Simulation summary

| Formula | Space group | Case | experiment | Theory | Remark | Calculated bandgap [eV] |
|---|---|---|---|---|---|---|
| ordered GaP0.25As0.25Sb0.5 | Cm, #8 | under biaxial strain of -3% in the (001) plane | - | SCAN | doubtful: so small a gap may close between the k-points | 0.1 |
| YIn4N5 | Immm, #71 | fixed YSc4N5 cell | - | AM05 | - | 0.6 |
| ordered Ga0.5Al0.5Bi | P-4m2, #115 | - | - | rSCAN | - | 0.0 |
| ordered Sc0.5In0.5N | Pm, #6 | - | - | AM05 | - | 1.4 |
| Ca4SbBiO | I4mm | - | - | r²SCAN | - | 1.3 |
| ZnS (zinc(II) sulfide) | R3m, #160 | +3% [11-20]/[0001] shear strain | unstrained ZnS (sphalerite, F-43m): band gap 3.6 eV | GGA-PBE | - | 2.0 |
| Al4N3P | P-43m, #215 | - | - | r²SCAN+D3(BJ) | - | 0.2 |
| ordered Mg0.5Zn0.5O | P3m1, #156 | under biaxial strain of +3% in the (0001) plane | Mg0.5Zn0.5O (alloy, P63mc): band gap 4.5 eV (film) | HSE06@PBE | - | 3.0 |